Computed values

1. PdTe3 [Im-3m, No. 229]: r2SCAN+rVV10 density 7.85 g/cm³, cohesive energy 3.04 eV/atom, states at Fermi level 0.541 per eV per atom
2. BePd2S3 [I-4m2, No. 119]: r2SCAN density 5.06 g/cm³, energy above competing phases 11 meV/atom, cohesive energy 4.17 eV/atom
3. AgAsS2 [Cc, No. 9]: r2SCAN+rVV10 volume 20.8 Å³ per atom [lab value: AgAsS2 (R-3): volume 21.44 Å³/atom (diffraction)]
4. K2B2OS4 [Pbcn, No. 60]: HSE06 theoretical band gap 3.95 eV
5. In2Se3 [P-3m1, No. 164]: HSE06 with spin-orbit coupling theoretical band gap 0.60 eV [lab value: In2Se3 (alpha, layered rhombohedral (3R), R3m): band gap 1.4 eV (photoluminescence)]
6. AsTe2 [C2, No. 5]: r2SCAN+rVV10 density 6.30 g/cm³, cohesive energy 2.67 eV/atom
7. OsAlP [Aea2, No. 41]: HSE06 theoretical band gap 1.22 eV
8. MnAg2 [Immm, No. 71]: r2SCAN formation energy 0.03 eV per atom
9. MnPdTe [Pnma]: r2SCAN net magnetic moment 0.00 μB per atom
10. MoPO4 [Cmcm]: r2SCAN+U net magnetic moment 0.00 μB per atom
11. Ta2N [P63/mmc, No. 194]: r2SCAN density 15.53 g/cm³, cohesive energy 7.69 eV/atom, states at Fermi level 0.492 per eV per atom [lab value: Ta2N (hexagonal L'3, P63/mmc): density 15.86 g/cm³ (X-ray density)]
12. GdCuO2 [Pnma]: Boltzmann equation in the hybrid HSE06 share of the lattice thermal conductivity that is tunnelling between modes at 300 K by the Boltzmann equation in HSE06 2.45 %, mean width of the phonons, as a share of their frequency, at 300 K by the Boltzmann equation in HSE06 1.82 %
13. HfAl4C4 [P63mc, No. 186]: HSE06 theoretical least direct gap 1.40 eV
14. AgAl2SbTe2 [I-4m2, No. 119]: r2SCAN with spin-orbit coupling share of Rashba's pattern in the conduction edge's spins in r2SCAN 0.00 %, share of the conduction edge's spins on one axis in r2SCAN 50 %, overall share of the conduction edge's spins on one axis in r2SCAN 50 %, valley splitting of the valence edge in r2SCAN 0.000 meV
15. MgZnBr4(001) surface [P2/m, No. 10]: r2SCAN ionization potential 7.52 eV
16. TlCu3S2 [P21/c, No. 14]: HSE06 theoretical band gap 1.19 eV
17. Rb4Al2O5 [P21/c, No. 14]: r2SCAN net magnetic moment 0.00 μB per atom
18. Sn3SbTe2 [P-3m1, No. 164], start: r²SCAN: G0W0 from r2SCAN lifetime of electrons at 2 eV by G0W0 14.5 fs, inelastic mean free path of electrons at 2 eV by G0W0 18.2 nm, lifetime of holes at 2 eV by G0W0 8.6 fs, inelastic mean free path of holes at 2 eV by G0W0 6.8 nm, inelastic mean free path of electrons at 5 eV by G0W0 2.8 nm
19. CdI2-type GeS2: G0W0 from r2SCAN (with r2SCAN's spin-orbit coupling added) theoretical least direct gap by G0W0 with spin-orbit coupling 2.13 eV, theoretical excess of the least direct gap over the band gap by G0W0 with spin-orbit coupling 0.62 eV
20. In3Te [R-3m], (10-17) surface: r2SCAN+rVV10 surface energy 0.49 J/m²
21. Be6RuO8 [P-42m, No. 111]: r2SCAN largest atomic moment 1.01 μB, magnetisation 0.00 T, lead of parallel spins over the best other order -4 meV per magnetic atom
22. BiIn3Te2 [P-3m1, No. 164], spin-orbit: if heavy: the Boltzmann equation for a metal (on r2SCAN's electron-phonon coupling, with PBEsol's spin-orbit correction) phonon-limited resistivity at 300 K in r2SCAN, with any correction for spin-orbit coupling 32.28 μΩ cm, phonon-limited resistivity at 300 K along the best direction in r2SCAN, with any correction for spin-orbit coupling 30.22 μΩ cm, ratio of the highest to the lowest resistivity by direction in r2SCAN, with any correction for spin-orbit coupling 1.11, mean free path of electrons at 300 K in r2SCAN, with any correction for spin-orbit coupling 7.7 nm, Drude lifetime of the electrons at 300 K in r2SCAN, with any correction for spin-orbit coupling 7.5 fs, resistivity at 300 K of a square wire 8 nm wide in r2SCAN, with any correction for spin-orbit coupling 61.7 μΩ cm
23. Cr2O3 [R-3c]: r2SCAN+U, with HSE06's ε∞ static dielectric constant 10.2 [lab value: static permittivity 13.3]
24. MgZnF4 [P2/c, No. 13], temperature: 300: Boltzmann equation in PET-MAD, on a structure that the potential relaxed and DFT didn't share of the lattice thermal conductivity that is tunnelling between modes at 300 K by the Boltzmann equation in a learned potential 8.00 %, share of the heat-carrying phonons' scattering that is by four-phonon collisions at 300 K by the Boltzmann equation in a learned potential 6.0 %, free path beyond which half of the heat is carried at 300 K by the Boltzmann equation in a learned potential 21.3 nm, lattice thermal conductivity along a at 300 K by the Boltzmann equation in a learned potential 6.20 W/(m K), lattice thermal conductivity along b at 300 K by the Boltzmann equation in a learned potential 6.17 W/(m K), lattice thermal conductivity along c at 300 K by the Boltzmann equation in a learned potential 7.08 W/(m K)
25. BeAlF5 [C2/c]: r2SCAN volume 10.7 Å³ per atom
26. LiBaAgSiTe4 [I-4], pair: Ag Li: a learned potential, in random cells that it relaxed and DFT didn't ordering energy by a learned potential, in cells that it relaxed and DFT didn't -1 meV per atom
27. InVO4 [I41/amd]: r2SCAN net magnetic moment 0.00 μB per atom
28. tetrataenite (FeNi), (201) surface plane: r2SCAN work function 4.45 eV
29. ScTi3N4 [Pm-3m, No. 221]: r2SCAN density 5.14 g/cm³, energy above competing phases 35 meV/atom, cohesive energy 6.62 eV/atom, states at Fermi level 0.38 per eV per atom
30. Li2Ga2Nb2O9(01-12) surface [P-3c1, No. 165]: r2SCAN surface energy 1.05 J/m²
31. ZrNb2C3 [I4/mmm, No. 139]: r2SCAN density 7.34 g/cm³, cohesive energy 7.64 eV/atom, states at Fermi level 0.321 per eV per atom
32. Ba4Cu7Sn19 [I-43m, No. 217]: r2SCAN+rVV10 bulk modulus 51 GPa